Simulation summary

When the (100) surface of PdCu3 (space group I4/mmm) (5.5 Å film) is calculated with HISS+SOC, the calculated electronic band gap is 0.0 eV. Experimentally, bulk PdCu3 (Fm-3m) has a band gap of 0 eV (a metal, no gap).

We ran WC on F substituting for Cl in a sheet of ZrSe2Cl2 (8.33% F) and found that its VBM depth below vacuum is 5.8 eV.

When a carbon substitutional on germanium (CGe) (site 2 of 2) in GeS2 (space group Fdd2) (1/12 substitution) is calculated with DFT-HSE06, the energy of substitution is 3.1 eV.

When the intermetallic Co2Pd3Ni2 (11-20) surface (space group R3m) (thickness t = 5.2 Å) is calculated with DFT-r2SCAN, the electronic density of states near the Fermi level (within about 0.2 eV) is 0.776 states/eV per atom, the spin polarization near the Fermi level is -58.27 % and the max. atomic spin moment m_s is 2.256 μB.

When a manganese substitutional on niobium (MnNb) in niobium sulfide (NbS) (space group P-3m1) (1/18 substitution) is calculated with SCAN+rVV10 (remark: doubtful: it includes the strain energy of another functional's geometry), the energy of substitution is 0.4 eV.

We ran MS0 on the (1 1 0) surface of gold oxide (AuO) (space group I41/a) (thickness t = 9.6 Å) (remark: doubtful: it includes the strain energy of another functional's geometry) and found that its E_surf is 0.7 J m⁻².

When a beryllium substitutional on iron (BeFe) in L12 Fe3Ga (Be doping level: 16.7%) is calculated with DFT-HSE06, the electronic density of states near the Fermi level (within about 0.4 eV) is 0.332 states/eV per atom, the spin polarization near the Fermi level is -25.08 %, the total magnetic moment per cell is 13.17 μB and the max. atomic spin moment m_s is 2.881 μB.

We ran GAM on a slab cut parallel to the (100) plane of scandium nickel silicide (Sc2Ni6Si) (slab thickness of about 8 Å, indexed in the ordered cell, Ni atoms nearest the surface replaced with Pt) and found that its electronic density of states near the Fermi level (within about 0.2 eV) is 0.563 states/eV per atom.

We ran PET-MAD-S 1.6+D3(BJ) (machine-learned potential) on the IrPTe (0 1 0) surface (space group Pmn21) (thickness t = 9.8 Å) and found that its E_surf is 1.5 J m⁻².

We ran rev-vdW-DF2 on a neutral tungsten-on-selenium antisite defect (WSe) (next to 3 W) in tantalum tungsten selenide (TaWSe4) (space group P-6m2) (24-atom host supercell, chemical potentials taken from the elemental phases) and found that its E_f is 5.0 eV.

We ran TASK on ordered Mg0.5Hg0.5S (space group R-3m) and found that its average electron effective mass is 0.36 m₀.

When the intermetallic Zr8Au (0 0 1) surface (space group I4/mmm) (thickness t = 8.4 Å) is calculated with HSEsol (remark: doubtful: it includes the strain energy of another functional's geometry), the E_surf is 1.6 J m⁻².

When a barium substitutional on potassium (Ba(K)) (12-fold site) in glaserite-type K3ScV2O8 (Ba doping level: 16.7%) is calculated with r2SCANh, the calculated largest energy gap near the Fermi level is 3.897 eV, the calculated E_LUMO − E_HOMO is 0.000 eV, the total magnetic moment per cell is 1 μB and the max. atomic spin moment m_s is 0.294 μB.

When Te substituting for Se (next to 1 Sn and 2 Zr) in ZrSnS2Se2 (space group C2/m) (1 in 8) is calculated with SOGGA (remark: doubtful: it includes the strain energy of another functional's geometry), the energy of substitution is 0.5 eV.

When a chromium substitutional on cobalt (CrCo) in intermetallic TaCo2 (space group Fd-3m) (1/16 substitution) is calculated with DFT-PBEsol, the energy of substitution is 0.2 eV.

We ran optB88-vdW on the intermetallic WMo6 (1 0 1) surface (space group I4/mmm) (thickness t = 9.3 Å) and found that its work function Φ is 3.4 eV.

When intermetallic TiTaCo2Al2 (space group Pm) is calculated with PET-OMat-S (machine-learned potential), the cell volume per atom is 14 Å³/atom.

When Ca substituting for Cu in wurtzite-stannite Cu2ZnGeS4 (space group Pmn21) (1 in 8) is calculated with r2SCAN+rVV10 (remark: doubtful: it includes the strain energy of another functional's geometry), the energy of substitution is -1.6 eV.

We ran DFT-r2SCAN on intermetallic Sc3PdGa2 (space group P4/mmm) and found that its E_form is -0.8 eV/atom.

We ran DFT-r2SCAN on the (0 0 1) surface of barium niobium nitride (Ba2NbN3) (space group C2/c) (thickness t = 19.7 Å) and found that its VBM depth below vacuum is 3.7 eV.

We ran DFT-r2SCAN on alpha-Mg2C3 and found that its lattice parameter along the a axis is 5.264 Å, its b-axis length is 6.402 Å and its c-axis lattice parameter is 3.717 Å. When it is measured, a = 5.279 Å (powder X-ray diffraction, on the paper's own axes).

When HfSnS2Te2 (space group P2/m) is calculated with HSE06+D3(BJ), the calculated electronic band gap is 0.0 eV.

We ran HSE12 on tantalum rhodium carbide (Ta2RhC) (space group R-3m) and found that its electronic density of states near the Fermi level (within about 0.4 eV) is 0.336 states/eV per atom.

We ran BLYP on the Sr2Zr2Sb2OF2 (1 0 0) surface (space group I4/mmm) (thickness t = 4.3 Å) (remark: doubtful: it includes the strain energy of another functional's geometry) and found that its E_surf is 0.7 J m⁻².

We ran DFT-r2SCAN on intermetallic NiRhAgCu3 (space group I4/mmm) and found that its ρ is 9.976 g/cm³, its mean nearest-neighbour distance is 2.562 Å, its lattice parameter along the a axis is 3.768 Å, its c-axis lattice parameter is 21.57 Å, its average bond length from Rh to its 12 closest atoms is 2.583 Å and its average bond length from Ni to its 12 closest atoms is 2.583 Å.

We ran PBEsol+SOC on a sodium substitutional on strontium (NaSr) in strontium magnesium rhodium oxide (Sr2MgRhO6) (space group R-3) (1/6 substitution) (remark: not the ground state; doubtful) and found that its electronic density of states near the Fermi level (within about 0.4 eV) is 0.553 states/eV per atom, its total magnetic moment per cell is 1.931 μB, its max. atomic spin moment m_s is 0.940 μB and its magnitude of the largest atomic orbital magnetic moment is 0.020 μB.

We ran DFT-HSE06 on a neutral H interstitial in Ge2OF4 (space group Cc) (28-atom cell) and found that its calculated E_LUMO − E_HOMO is 2.300 eV and its total magnetic moment per cell is 1 μB.

We ran DFT-PBEsol on half-Heusler DyPtSb and found that its lattice parameter along the a axis is 6.536 Å, its ρ is 11.40 g/cm³, its mean nearest-neighbour distance is 2.830 Å and its smallest interatomic separation is 2.830 Å.

When Hf2Ti6C5 (space group Cm) is calculated with DFT-PBEsol, the electronic density of states near the Fermi level (within about 0.4 eV) is 0.492 states/eV per atom.

When a neutral Pb vacancy (next to 3 S and 3 Te) in Pb4CdSTe4 (space group P-1) (30-atom cell) is calculated with DFT-r2SCAN, the average outward displacement of the defect's nearest neighbors is 0.145 Å and the largest displacement of a host atom is 0.234 Å.

We ran DFT-r2SCAN on a neutral I vacancy in Rb4AuICl2 (space group P2/m) (32-atom cell) and found that its total magnetic moment per cell is 1 μB and its max. atomic spin moment m_s is 0.018 μB.

When the (1 1 0) surface of barium scandium gold sulfide (BaScAuS3) (space group Cmcm) (thickness t = 7.6 Å) is calculated with HISS, the calculated lowest direct band-gap energy E_dir is 3.135 eV.